First-principles data

β-SrCN2
functional: BEEF-vdW
lattice constant a: 4.023 Å
lattice constant c: 15.216 Å
experiment: a = 3.973, c = 15.028 Å (293 K, diffraction)

Rh2FeSn in I4/mmm
functional: BLYP
formation energy: -0.17 eV per atom

Nb5Si3 (niobium silicide) in No. 140
functional: MACE-MPA-0 (a learned potential that was trained on PBE), at its own relaxed structure and not DFT's
formation energy: -0.70 eV per atom
experiment: formation enthalpy = -451.9 kJ/mol (tetragonal, 298 K)

rock-salt CsH
functional: PBE+D3
calculated least direct gap: 2.30 eV
experiment: band gap = 4.4 eV (at zero pressure)

thenardite-type Cd2SiO4
functional: HSE06+D3
formation energy: -1.96 eV per atom

AgGaTe2 in I-42d
functional: PBE0
lattice constant a: 6.375 Å
lattice constant c: 12.128 Å
experiment: a = 6.29, c = 11.94 Å

LiNiPO4 in No. 62
functional: RPBE
remark: without LO-TO splitting
highest zone-center phonon frequency: 1055 cm⁻¹

NaCl-type NaI
functional: MS2
bulk modulus: 16 GPa
experiment: bulk modulus = 16.1 GPa (295 K, average of room-temperature measurements in Landolt-Börnstein)

BaCrO4 (barium chromium oxide) in No. 62
functional: r2SCAN meta-GGA
formation energy: -2.59 eV per atom
experiment: formation enthalpy = -1446 kJ/mol (298 K)

YAP (YAlO3)
functional: r2SCAN meta-GGA
lattice constant a: 5.326 Å
lattice constant b: 7.378 Å
lattice constant c: 5.180 Å
experiment: a = 3.68 Å (perovskite, pseudocubic one-formula cell, on the paper's own axes)

UO2 in Fm-3m
functional: HSE06 hybrid DFT
calculated band gap: 2.44 eV
experiment: optical gap = 2.0 eV (fluorite, approximate value)

beta-Nb3Br8
functional: rVV10
remark: without LO-TO splitting
highest zone-center phonon frequency: 291 cm⁻¹
experiment: highest zone-centre phonon = 310 cm⁻¹ (300 K, polarized Raman scattering)

ZnAs2 (zinc arsenide) in No. 14
functional: r2SCAN+D3
lattice constant a: 9.223 Å
lattice constant b: 7.638 Å
lattice constant c: 7.965 Å
cell angle β: 102.47 degrees
experiment: a = 9.287, b = 7.691, c = 8.01 Å (X-ray diffraction, on the paper's own axes)

La-Cu compound LaCu2 in No. 191
functional: optB86b-vdW
volume: 20.4 Å³ per atom
experiment: volume = 20.81 Å³/atom (diffraction)

FeI2 in P-3m1
functional: revTPSS
formation energy: -0.09 eV per atom
experiment: formation enthalpy = -113 kJ/mol (298 K)

K2NiF4-type Ba2ZrS4
functional: optB86b-vdW
formation energy: -2.06 eV per atom